Calculated properties

r²SCAN predicts that Lu₅Se₂S₅ in C2/m has a density ρ of 7.42 g cm⁻³, a ΔE vs. competing phases of 38 meV atom⁻¹, a cohesive energy of 5.64 eV/atom and a DOS at EF of 0.11 per eV per atom.

r²SCAN gives Rb3YV2O8 in P-3m1 a K0 of 49 GPa.

r²SCAN+rVV10 predicts that Be₃ZnTe₄ in R3m has a G of 37 GPa and a modulus of elasticity of 91 GPa.

r²SCAN gives Pd₃YbB in Pm3̄m a maximum on-site magnetic moment of 0.36 μB, a magnetic polarization J of 0.00 T, an abs(P(EF)) of 0.00 % and an E(lowest non-FM order) − E(FM) of -19 meV per magnetic atom.

RPBE predicts that the (201) surface of Pd5Al2Si in Pbam has an E_ads(H) from RPBE of -0.27 eV, an E_ads(S) from RPBE of -1.23 eV and a DFT-RPBE ΔΔE_ads(H − S) of 0.96 eV.

r²SCAN predicts that AlCd₂AgTe₄ in I4̄2m has a formation enthalpy of -0.50 eV/atom.

r²SCAN gives antiperovskite AlCe₃N an atomic volume of 24.0 Å3/atom.

r²SCAN+rVV10 gives Cd₂AgY in Cmcm a K0 of 73 GPa.

r²SCAN+rVV10 gives Sn₃CrAg₈Te₄S₈ in Fmm2 a G of 11 GPa and a modulus of elasticity of 31 GPa.

r²SCAN gives a neutral Se vacancy defect (Vac_Se) in SnBi₂Se₄ in R3̄m a M_tot(with vacancy) − M_tot(pristine) of 0.00 μB.

r²SCAN predicts that a dilute Cu impurity in Hf₄ScN₅ in R3̄m has a dilute heat of solution of Cu of 1.09 eV, an enthalpy of solution of Cu at saturation of 1.09 eV, a relaxation volume of the Cu solute of -0.8 Å^3 and a change in heat of solution ΔH_sol on going from the elemental reference to saturation of 0.00 eV.

r²SCAN predicts that Al₂Co₃Mn in P4/mmm has an atomic volume of 11.5 Å3/atom.

HSE06+D3 predicts that Sm2O2Te in I4/mmm has an atomic volume of 19.5 Å3/atom. Measurements on it find a volume of 20.23 Å³/atom (diffraction).

r²SCAN gives Cd2SnGeP4 in I-4 a density ρ of 4.68 g cm⁻³, a ΔE vs. competing phases of 4 meV atom⁻¹ and a cohesive energy of 3.02 eV/atom.

the study of doping limits (r²SCAN, against HSE06's band edges) gives rhombohedral TiBaO₃ a depth of the n-type pinning level below the bottom of the conduction band of -0.58 eV and a Fermi-level limit for hole doping, measured upward from the top of the valence band of 1.06 eV.

r²SCAN predicts that LaBaH₅ in I4₁md has a density ρ of 4.61 g cm⁻³, a ΔE vs. competing phases of 14 meV atom⁻¹ and a cohesive energy of 3.17 eV/atom.

r²SCAN+rVV10 gives Ag₂SrGeS₄ in I222 a density ρ of 4.72 g cm⁻³, a ΔE vs. competing phases of -24 meV atom⁻¹ and a cohesive energy of 3.96 eV/atom. In the lab, Ag2SrGeS4 (tetragonal, I-42m) shows a density of 4.688 g/cm³ (calculated from X-ray cell).

the RPA on parting layers (on PBEsol's orbitals, with r²SCAN+rVV10's spacing and relaxation) predicts that LiScBr4 in P2/m has an E_exf (RPA) of 9.3 meV/Å².

r²SCAN gives the (100) surface of ScAl2 in Cmmm a surface energy σ of 1.47 J m⁻².

r²SCAN+rVV10 predicts that Sn₅Te₆ in R3̄m has a K0 of 36 GPa.

HSE06 predicts that Ti₂Ca₂BaO₇ in I4/mmm has a calculated Eg^dir of 3.57 eV.

r²SCAN predicts that a Nb₇Ti(100) slab in I4/mmm has an E_vac − EF of 4.59 eV.

r²SCAN+rVV10 predicts that La5Te4I in I4/m has a formation enthalpy of -1.71 eV/atom.

r²SCAN gives Mo₁₂IrSc₇O₄₈ in P1 a magnetic moment of 0.00 μB/atom.

PBEsol gives ZrGeTe in P4/nmm a magnetic moment of 0.00 μB/atom.

r²SCAN gives a Th₃GeO₈(102) slab in I4̄2m an IP of 5.84 eV.

r²SCAN predicts that InRhLa in P6̄2m has a formation enthalpy of -0.81 eV/atom.

r²SCAN predicts that a dilute Ga impurity in alpha-V₂C has a dilute heat of solution of Ga of 2.16 eV, an enthalpy of solution of Ga at saturation of 2.82 eV and a relaxation volume of the Ga solute of 1.6 Å^3.

r²SCAN predicts that a L12 Ni₃Mn(111) slab in Pm3̄m has an E_vac − EF of 4.67 eV.

revTPSS predicts that Zn₃Hf₃N in Fd3̄m has a density ρ of 11.82 g cm⁻³ and a DOS at EF of 0.52 per eV per atom.

r²SCAN predicts that the (110) surface of Ta4VSi3 in I4/mcm has a surface energy σ of 2.63 J m⁻².

r²SCAN gives an AgSrSb(101̄1) slab in P6₃/mmc a surface energy σ of 0.66 J m⁻².